DFT results

α′-Ag3In [Pm-3m] | SG4 | volume 18 Å^3/atom [lab value: volume = 17.79 Å³/atom (diffraction)]